First-principles data

At the r²SCAN+rVV10 level, Cs₂CuCl₄ (Pnma) shows an E_coh of 3.28 eV per atom. According to rev-vdW-DF2, Tl2BiP2S7 (C2/c) has a calculated bandgap of 1.92 eV. According to PBE+D3, cubic NbN has a C33 of 735 GPa, a C44 of 75.6 GPa and a C66 of 75.6 GPa. Experiment gives it a C44 of 117 GPa (295 K, neutron scattering). According to r2SCAN meta-GGA, Mg₂Cu (Fddd) has a volume per atom of 17.8 Å^3/atom. In the lab, it shows a volume of 18.22 Å³/atom (diffraction). According to RPBE, B2 TiFe has a Ti spin moment of 0.00 μ_B and a Fe spin moment of 0.00 μ_B. According to r²SCAN+D3, Ba₃V₄O₁₃ (C2/c) (remark: of the electrons alone, at long wavelengths) has an optical index n of 1.83 and a double refraction of 0.0558. At the RPBE level, chalcopyrite CuInS2 (I-42d) (remark: without LO-TO splitting) shows a highest-frequency Γ mode without LO–TO splitting of 287 cm^-1. Experiment gives it a highest zone-centre phonon of 328 cm⁻¹ (infrared spectroscopy). According to r²SCAN+rVV10, GdCd₄O(BO₃)₃ (Cm) has a Gd spin moment of 6.84 μ_B. According to DFT-LDA, tetragonal scheelite BiVO4 (I41/a) has a ΔE_f of -2.25 eV per atom. At the B3LYP level, NaClO3 (P213) shows a shear modulus (isotropic average) of 14.1 GPa, an effective isotropic Young modulus Y of 35.7 GPa, an isotropic Poisson's ratio of 0.265, a C11 of 47.4 GPa, a C12 of 14.3 GPa and a C13 of 14.3 GPa. When NaClO3 (P213) is measured, the shear modulus is 13.8 GPa (cubic, 298 K, Hill average of single-crystal constants, ultrasonic pulse), the Poisson's ratio is 0.277 (cubic, 298 K, Hill average of single-crystal constants, resonance), the C11 is 50.9 GPa (cubic, single crystal) and the C12 is 14.2 GPa (cubic, single crystal, 298 K). According to r²SCAN0, Rb2CuVS4 (Fddd) has a calculated minimum direct energy gap of 3.52 eV. According to revPBE, BaHo₂ZnO₅ (Pnma) (remark: of the electrons alone, at long wavelengths) has an optical index n of 2.12 and a double refraction of 0.0226. At the HSE06 hybrid DFT level, K₄Ge(P₂S₆)₂ (C2/c) shows a unit cell dimension a of 12.688 Å, a lattice constant b of 8.122 Å, a c lattice constant of 23.596 Å and an angle between the a and c axes of 101.63 degrees. At the HSE06 hybrid DFT level, L21 Co₂VGa shows a Co spin moment of 1.75 μ_B and a V spin moment of 1.10 μ_B. According to revPBE, Re2P (Pnma) has a volume per atom of 14.0 Å^3/atom. Experiment gives it a volume of 13.62 Å³/atom (diffraction). According to revPBE, rock salt CeS (remark: in its own antiferromagnetic order) has a magnetization M of 0.00 μB/atom.